Computed values

r²SCAN+rVV10 gives monoclinic PtO7N2 (P2_1/c, monoclinic) an atomic volume of 12.0 A^3/atom.
r2SCAN meta-GGA gives Mn2TiO6 (P21) an atomic volume of 9.7 A^3/atom.
r2SCAN meta-GGA gives tetragonal FeB (I4_1/amd, tetragonal) an atomic volume of 8.2 A^3/atom. In experiments on FeB (Pnma), the volume is 8.23 Å³/atom (300 K, diffraction).
r2SCAN meta-GGA predicts that Ta3Pt4C (Ama2) has an atomic volume of 14.9 A^3/atom.
r2SCAN meta-GGA gives orthorhombic Sn2C (Cmcm, orthorhombic) an atomic volume of 23.9 A^3/atom.
HSE06 hybrid DFT predicts that orthorhombic ReCa2O4 (Pbca, orthorhombic) has an atomic volume of 12.9 A^3/atom.
r2SCAN meta-GGA predicts that Co5Ni6Al (Pmmm) has an atomic volume of 10.8 A^3/atom.
r²SCAN+rVV10 predicts that TiGe2N4 (P-3m1) has an atomic volume of 11.2 A^3/atom.
HSE06 hybrid DFT gives monoclinic ScYbNaS3 (C2/m, monoclinic) an atomic volume of 20.9 A^3/atom.
r2SCAN meta-GGA predicts that tetragonal Ti3Mn2N5 (I4/mmm, tetragonal) has an atomic volume of 9.4 A^3/atom.
r2SCAN meta-GGA gives trigonal ScZnO (P3, trigonal) an atomic volume of 13.9 A^3/atom.
r²SCAN+rVV10 gives monoclinic Ni2La2Se5 (P2_1/c, monoclinic) an atomic volume of 22.0 A^3/atom.
r²SCAN+rVV10 predicts that monoclinic Nb2HfO7 (P2_1/c, monoclinic) has an atomic volume of 12.1 A^3/atom.
r2SCAN meta-GGA predicts that Os2FeGe (Fm-3m) has an atomic volume of 13.5 A^3/atom.
r2SCAN meta-GGA predicts that rhombohedral GaSc2O4 (R3m, rhombohedral) has an atomic volume of 13.4 A^3/atom.
r2SCAN meta-GGA predicts that tetragonal AgRuV2 (P4/nmm, tetragonal) has an atomic volume of 14.3 A^3/atom.
r²SCAN+U gives rhombohedral VHfO3 (R3c, rhombohedral) an atomic volume of 11.7 A^3/atom.
r2SCAN meta-GGA predicts that monoclinic IrCoFe2Y2 (C2/m, monoclinic) has an atomic volume of 16.8 A^3/atom.
r²SCAN+rVV10 predicts that trigonal Sn3P2O4 (P3, trigonal) has an atomic volume of 20.6 A^3/atom.
r2SCAN meta-GGA gives monoclinic K2Se2O7 (C2, monoclinic) an atomic volume of 18.8 A^3/atom.
r2SCAN meta-GGA gives orthorhombic MgCaGe2 (Pnma, orthorhombic) an atomic volume of 22.1 A^3/atom.
r2SCAN meta-GGA predicts that triclinic NbGa2O5 (P-1, triclinic) has an atomic volume of 11.6 A^3/atom.
r²SCAN+U predicts that orthorhombic AlMn2NiLi2O8 (P2_12_12_1, orthorhombic) has an atomic volume of 9.4 A^3/atom.
r2SCAN meta-GGA predicts that SrCdHf2O6 (Pmn21) has an atomic volume of 13.1 A^3/atom.